Calculated properties

gudmundite (FeSbS); r2SCAN+rVV10; cell volume per atom 16 Å³ per atom; vs experimental value: volume = 16.59 Å³/atom (diffraction)
K3Sr16Sm5As2S22 (space group Cm, #8); r2SCAN+rVV10; cell volume per atom 27 Å³ per atom
W9FeAl (space group P4/nmm, #129); DFT (r2SCAN); cell volume per atom 15 Å³ per atom
NaSrZnSiC6 (space group R3m); DFT (r2SCAN); cell volume per atom 14 Å³ per atom
Zr3Ru2OsB3 (space group Pmma, #51); DFT (r2SCAN); cell volume per atom 13 Å³ per atom
Hg4Te2SeS (space group I-42m); r2SCAN+rVV10; cell volume per atom 31 Å³ per atom
FeV3N4 (space group Cm, #8); DFT (r2SCAN); cell volume per atom 9 Å³ per atom
Cu3Re2O9 (space group P-1, #2); DFT (r2SCAN); cell volume per atom 14 Å³ per atom
Zr5Al13Ge2 (space group C2/m, #12); DFT (r2SCAN); cell volume per atom 17 Å³ per atom
Ti6NiPd (space group Pm-3, #200); DFT-PBEsol; cell volume per atom 15 Å³ per atom
Ta2O5 (space group Imma, #74); r2SCAN+rVV10; cell volume per atom 15 Å³ per atom; vs experimental value: Ta2O5 (Pmmm): volume = 12.73 Å³/atom (diffraction)
ScHf2NbGe8 (space group Imm2, #44); DFT (r2SCAN); cell volume per atom 18 Å³ per atom
RuC (space group F-43m); r2SCAN+rVV10; cell volume per atom 12 Å³ per atom
BeGa23Nb5PO48 (space group P1, #1); DFT (r2SCAN); cell volume per atom 11 Å³ per atom
Ag15Pt2Ir15S32 (space group P2/m, #10); DFT (r2SCAN); cell volume per atom 20 Å³ per atom
Sc2Si2Te3S3 (space group P1); r2SCAN+rVV10; cell volume per atom 26 Å³ per atom
Y3N5 (space group P4/mmm, #123); DFT (r2SCAN); cell volume per atom 16 Å³ per atom
Na3LiMg(SO4)3 (space group Ia-3, #206); DFT (r2SCAN); cell volume per atom 11 Å³ per atom
Cu2ZnSiSe4 (space group I-4); DFT (r2SCAN); cell volume per atom 21 Å³ per atom
CaCo2O4 (space group I4_1/a, #88); r2SCAN+U; cell volume per atom 11 Å³ per atom
TlMgI3 (space group Pnma, #62); DFT (r2SCAN); cell volume per atom 36 Å³ per atom
Ba2LuScH2O4 (space group I4/mmm, #139); DFT (r2SCAN); cell volume per atom 15 Å³ per atom
LaNi4 (space group R-3m, #166); DFT-PBEsol; cell volume per atom 14 Å³ per atom
CsSc12Se15 (space group P-62m, #189); DFT (r2SCAN); cell volume per atom 26 Å³ per atom